Calculated properties

We ran vdW-DF2 on Ga3Ni2 intermetallic (P-3m1) and found that its volume is 15.9 Å³/atom. In the lab, it shows a volume of 13.89 Å³/atom (diffraction). When the copper thallium telluride CuTlTe2 (I-42d) is calculated with DFT-r2SCAN, the density is 6.907 g/cm³, the mean distance to the nearest neighbour is 2.660 Å, the lattice constant a is 6.305 Å, the lattice constant c is 12.65 Å and the mean distance from the Te site to its 2 nearest neighbours is 2.576 Å. We ran rev-vdW-DF2 on graphite (C) (P63/mmc) (-1% biaxial strain in the (0001) plane) and found that its strain normal to the (0001) plane is -0.199 %. When the hafnium molybdenum nitride HfMoN2 (P-6m2) is calculated with DFT-PBEsol, the bulk modulus is 311 GPa. When c-boron nitride ((001) biaxial strain, ε = +1.5%) is calculated with GW (G₀W₀@PBE), the calculated smallest direct gap is 10.68 eV. When BN (hexagonal (h-BN), P63/mmc) is measured, the smallest direct gap is 6.4 eV (film, 300 K, photocurrent spectroscopy). We ran DFT (LDA) on GaBPSb (P3m1) (remark: without LO-TO splitting) and found that its highest zone-center phonon frequency is 686 cm-1. We ran r2SCAN+rVV10 on K (Im-3m) (at 4 GPa) and found that its calculated band gap is 0.00 eV. Experimentally, K (Im-3m) at ambient pressure has a band gap of 0 eV (a metal, no gap). We ran optB88-vdW on beta-zirconium nitride chloride (external pressure of 6 GPa) and found that its volume is 16.0 Å³/atom. In experiments on ZrNCl (R-3m) at ambient pressure, the volume is 17.29 Å³/atom (diffraction).